[a learned potential, on a structure that the potential relaxed and DFT didn't] Al2Co [#70]: volume by a learned potential, on a structure that it relaxed and DFT didn't = 13.80 Å³ per atom, formation energy by a learned potential, on a structure that it relaxed and DFT didn't = -0.403 eV per atom, energy above rivals by a learned potential, on a structure that it relaxed and DFT didn't = 74 meV per atom
[r2SCAN] MgBr2O6 [#14]: density = 3.52 g/cm³, energy above competing phases = 131 meV/atom, cohesive energy = 2.92 eV/atom
[r2SCAN+rVV10] VMn2NiO6 [#1]: largest atomic moment = 3.26 μB, magnetisation = 0.84 T, size of the spin polarisation at Fermi level = 100 %, lead of parallel spins over the best other order = -48 meV per magnetic atom
[HSEsol] α-GeTe: volume = 26.5 Å³ per atom [measured: GeTe (Fm-3m): volume = 26.81 Å³/atom (diffraction)]
[PBE] PdCuYO4 [#15]: volume = 11.7 Å³ per atom
[r2SCAN+D4] P5Cl3O9 [#8]: formation energy = -1.74 eV per atom
[r2SCAN+rVV10] ThPbF6 [#7]: density = 8.39 g/cm³, cohesive energy = 5.65 eV/atom
[r2SCAN] CaPdIn4 [Cmcm]: volume = 23.6 Å³ per atom